Simulation summary

| Compound | Space group | Case | Theory | Remark | Result | experiment |
|---|---|---|---|---|---|---|
| BaRuIrGe2 | I-4m2 | (100) surface, 8.5 Å film | DFT-HSE06 | - | calculated smallest direct gap 0.400 eV | - |
| GaAl<sub>3</sub>Sb<sub>4</sub> | Cc | titanium at the aluminum position (site 1 of 3), on 1 of 12 sublattice sites | DFT (LDA) | - | net spin moment of the cell 1.002 μB; largest spin moment on one atom 0.814 μB | - |
| TaV5 | P2/m | - | DFT-HSE06 | doubtful: it relaxed to a cell whose proportions differ from the given one's by over 8% | calculated band gap 0.00 eV | - |
| 2H-vanadium diselenide | - | neutral selenium interstitial, 24 atoms per supercell | r2SCAN+D3(BJ) | - | largest shift of a host atom 0.258 Å | - |
| Ti<sub>8</sub>Ta<sub>6</sub>Al | R-3 | - | DFT-HSE06 | - | calculated band gap 0.00 eV | - |
| CaPtGe | P2<sub>1</sub>/c | (001)-oriented surface, d<sub>slab</sub> = 7.0 Å | DFT-r2SCAN | - | density of states within about 0.2 eV of the Fermi level 0.602 states/eV per atom | - |
| In<sub>2</sub>PBi | I-42d | neutral bismuth vacancy, 32 atoms per supercell | DFT-HSE06 | - | calculated widest gap near the Fermi level 0.292 eV; calculated gap between filled and empty levels 0.000 eV | - |
| BaNi<sub>2</sub>P<sub>2</sub>O<sub>8</sub> | R-3 | - | DFT-r2SCAN | - | volume 11.9 Å³ per atom | volume = 11.91 Å³/atom (diffraction) |